DFT results

Crystal & Symmetry & System & Theory & Calculated min. direct gap [eV] & observed \\
\hline
chalcopyrite copper indium diselenide & - & +0.8% [110] uniaxial strain & HSE06 & 0.743 & unstrained CuInSe2 (chalcopyrite, I-42d): band gap 1.0 eV (direct) \\
ordered Mg$_{0.25}$Zn$_{0.75}$O & P3m1 & +2% biaxial strain in (0001), no Poisson relaxation & HSE06@PBE & 2.898 & Mg0.25Zn0.75O (alloy, P63mc): band gap 3.83 eV (film, optical absorption) \\
Bi2O2Se & I4/mmm & +0.8% biaxial strain in the (110) plane & PBEsol & 1.361 & - \\
ZrSiC$_2$ & P6$_3$mc & - & HSEsol & 1.242 & - \\